{"formula": "FePd (iron palladium)", "sg": "P6_3/mmc", "xc": "MACE-MPA-0 (machine-learned potential)", "elastic stiffness constant C44 [GPa]": 53.16, "ν_H": 0.331, "longitudinal wave velocity of the polycrystalline aggregate [km s⁻¹]": 5.091, "shear sound speed (polycrystalline) [km s⁻¹]": 2.559, "Debye temperature derived from elastic moduli [K]": 353.8}
{"formula": "CsCuCl3", "sg": "P63/mmc", "case": "at 1 GPa", "xc": "DFT (PBEsol)", "magnetic moment per atom [μB per atom]": 0.00}
{"formula": "Ge4SSe2Te", "sg": "Pm", "case": "ε_biax = +1% in the (001) plane", "xc": "rev-vdW-DF2", "remark": "doubtful", "electron effective mass m* [m_e]": 0.22}
{"formula": "Pb2SnTiO6", "sg": "P4mm", "xc": "DFT (PBE)", "electron effective mass m* [m_e]": 0.49}
{"formula": "YGaAl2O6", "sg": "R32", "case": "R3 configuration, 25% heteroatomic pairs", "xc": "MACE-MPA-0 (machine-learned potential)", "energy relative to the R3 ordering with 100% unlike pairs [meV/atom]": 62.30}
{"formula": "LaBi2O4Cl", "sg": "P4/mmm", "case": "+2.25% shear, axes [110] and [001]", "xc": "DFT (PBEsol)", "calculated energy band gap [eV]": 1.16, "experiment": "unstrained LaBi2O4Cl (P21/c): band gap 2.79 eV (powder, optical absorption edge)"}
{"formula": "LuInN2", "sg": "P4/mmm", "xc": "DFT (PBEsol)", "formation energy from the elements [eV/atom]": -0.84}
{"formula": "RuNiSi4", "sg": "R-3m", "xc": "DFT (PBEsol)", "V/N [A^3/atom]": 13.9}
{"formula": "MgCdSn2As4", "sg": "I-4", "xc": "PET-OMat-S+D3(BJ) (machine-learned potential)", "formation energy from the elements [eV/atom]": -0.16}
{"formula": "CoAuSn8", "sg": "C222", "xc": "DFT (PBEsol)", "electronic density of states near the Fermi level (within about 0.2 eV) [states/eV per atom]": 0.416}
{"formula": "LaY3O6", "sg": "R32", "case": "R3 configuration, 38% heteroatomic pairs", "xc": "DFT (PBE)", "remark": "doubtful: it includes the strain energy of another functional's geometry", "formation energy from the elements [eV/atom]": -3.51}
{"formula": "PdNiSi2", "sg": "Pmn2_1", "case": "+1.8% shear, axes [001] and [100]", "xc": "DFT (PBE)", "electronic density of states near the Fermi level (within about 0.2 eV) [states/eV per atom]": 0.309, "strain-induced change in total energy [meV/atom]": 1.220, "shear stress component [GPa]": 1.591}
{"formula": "Ca3AsSb", "sg": "Pmm2", "case": "+2% biaxial strain in the (001) plane", "xc": "GW (G0W0 from PBE)", "calculated lowest direct bandgap [eV]": 1.631}
{"formula": "MoCr3O8", "sg": "P2/m", "case": "uniaxially strained by -2.4% along [001]", "xc": "PBE+U", "magnetic moment per atom [μB per atom]": 0.62}
{"formula": "ScCuS2", "sg": "P3m1", "xc": "DFT (PBE)", "formation energy from the elements [eV/atom]": -1.30}
{"formula": "Mg2Hg4S5Se", "sg": "P3m1", "xc": "DFT (PBE)", "unit cell dimension a [Å]": 4.215, "lattice parameter c [Å]": 20.50, "density [g cm⁻³]": 5.739, "average nearest-neighbor distance [Å]": 2.545}
{"formula": "TiTaAl2", "sg": "P3m1", "case": "ε_biax = -1.2% in the (0001) plane", "xc": "DFT (PBE)", "calculated energy band gap [eV]": 0.00}
{"formula": "ThAu", "sg": "Cmcm", "xc": "DFT (PBEsol)", "electronic density of states near the Fermi level (within about 0.2 eV) [states/eV per atom]": 1.052, "average v_F [10⁵ m/s]": 3.289}
{"formula": "Al5P4As", "sg": "Cm", "xc": "PET-OMAD-S (machine-learned potential)", "compression modulus [GPa]": 79}
{"formula": "Ni4SiGe3", "sg": "Pm", "case": "ε_biax = +3% in the (001) plane", "xc": "DFT (PBE)", "V/N [A^3/atom]": 13.7}
{"formula": "NaMnO2 (sodium manganese(III) oxide)", "sg": "P-1", "case": "-3.6% (001) biaxial strain, out-of-plane dimension fixed", "xc": "DFT (PBEsol)", "remark": "doubtful", "strain-induced change in total energy [meV/atom]": 26.64}
{"formula": "zinc-blende gallium monoarsenide", "case": "-2.4% (001) biaxial strain, out-of-plane dimension fixed", "xc": "DFT (PBE)", "electron effective mass m* [m_e]": 0.03, "experiment": "unstrained GaAs (F-43m): electron mass 0.068 m_e (Γ valley)"}
{"formula": "TiNbCN", "sg": "P4/mmm", "xc": "DFT (PBEsol)", "elastic stiffness constant C13 [GPa]": 125.7, "elastic stiffness constant C33 [GPa]": 682.5, "elastic stiffness constant C44 [GPa]": 169.1, "ν_H": 0.234, "longitudinal wave velocity of the polycrystalline aggregate [km s⁻¹]": 9.189, "shear sound speed (polycrystalline) [km s⁻¹]": 5.418, "experiment": "TiNbCN (alloy, Fm-3m): Poisson's ratio 0.22 (sound velocity)"}
{"formula": "Ge3Si3N8", "sg": "P-6", "case": "uniaxially strained by -0.5% along [0001]", "xc": "DFT (PBEsol)", "V/N [A^3/atom]": 11.3}
{"formula": "ZrSiS (zirconium silicon sulfide)", "sg": "P4/nmm", "case": "ε_biax = +2.4% in the (001) plane", "xc": "DFT (PBE)", "V/N [A^3/atom]": 17.7, "experiment": "unstrained ZrSiS (P4/nmm): volume 16.95 Å³/atom (diffraction)"}
{"formula": "TaNiAl2", "sg": "I-4m2", "xc": "vdW-DF-C09", "remark": "doubtful: it includes the strain energy of another functional's geometry", "formation energy from the elements [eV/atom]": -0.20}
{"formula": "Mg4GeSiO8", "sg": "P3m1", "case": "ε_biax = +2.25% in the (10-10) plane", "xc": "DFT (PBEsol)", "calculated energy band gap [eV]": 3.67}
{"formula": "hexagonal Ag2O", "sg": "P-3m1", "case": "-2% uniaxial strain along [11-20]", "xc": "DFT (PBEsol)", "calculated energy band gap [eV]": 0.00, "experiment": "unstrained Ag2O (Pn-3m): band gap 1.2 eV"}
{"formula": "Sn3Ge2Pb", "sg": "Imm2", "xc": "revTPSS", "remark": "doubtful: it includes the strain energy of another functional's geometry", "formation energy from the elements [eV/atom]": 0.13}
{"formula": "Sc2Ge2Te5", "sg": "P-3m1", "case": "ε_biax = +1.5% in the (0001) plane", "xc": "rev-vdW-DF2", "calculated energy band gap [eV]": 0.74}
{"formula": "ZnSiN2 (zinc silicon nitride)", "sg": "P3m1", "case": "uniaxially strained by -1% along [0001]", "xc": "DFT (PBE)", "calculated lowest direct bandgap [eV]": 0.686}
{"formula": "Cd2I3Cl", "sg": "R-3m", "xc": "PBEsol+D3(BJ)", "remark": "doubtful", "hole conductivity effective mass (directional harmonic mean) [m_e]": 0.720}